DFT results

1. quartz (silica) (#154): GW (G₀W₀@PBEsol) theoretical electronic band gap 8.86 eV [measured: band gap 8.9 eV (α-quartz)]
2. FeAsS (P21/c), -3% biaxial strain in the (100) plane: PBE (remark: doubtful) volume 13.8 Å³/atom [measured: unstrained FeAsS (P21/c): volume 14.62 Å³/atom (diffraction)]
3. ordered Hf0.25Zr0.25Ti0.5Se2 (#89): r2SCAN (remark: doubtful: it includes the strain energy of another functional's geometry) ΔHf -1.09 eV atom⁻¹
4. germanium selenide, ultrathin sheet, -1.5% biaxial strain in its plane: PET-OMat-S (machine-learned potential) strain energy Es 3.152 meV atom⁻¹, average in-plane stress σ2D (+ tensile, − compressive) -0.825 N/m
5. ordered Ta0.5Nb0.5WSe4 (#187): LDA electronic density of states near the Fermi level (within about 0.4 eV) 0.374 states/eV per atom
6. FeTeSe (#31), -1.5% uniaxial strain along [010]: PBE theoretical smallest direct gap 0.633 eV
7. NaTaO3 (R-3): PBE (remark: doubtful: it includes the strain energy of another functional's geometry) ΔHf -2.72 eV atom⁻¹ [measured: NaTaO3 (orthorhombic perovskite, Pnma): formation enthalpy -1378 kJ/mol, or -2.856 eV/atom (powder, 298 K, oxide melt solution calorimetry with thermochemical cycle)]
8. TiPtS4 (P2/m): PBE+rVV10L ΔHf -0.81 eV atom⁻¹
9. ordered Pt2Sn1.5Si1.5 (#187): PBE ΔHf -0.38 eV atom⁻¹
10. ordered Mg0.5Zn0.5O (#166), +2.4% shear strain between [11-20] and [1-100]: CHGNet 0.3.0 (machine-learned potential) strain energy Es 1.260 meV atom⁻¹, σ_shear 1.671 GPa
11. L12 Pt3Pb: SevenNet-l3i5 (machine-learned potential) bulk modulus K 170 GPa
12. orthorhombic magnesium silicon nitride (#33), -2% uniaxial strain along [100]: HSE06@PBE theoretical electronic band gap 5.46 eV [measured: unstrained MgSiN2 (wurtzite-type superstructure, orthorhombic, Pna21): band gap 5.6 eV (powder, X-ray absorption and emission spectroscopy)]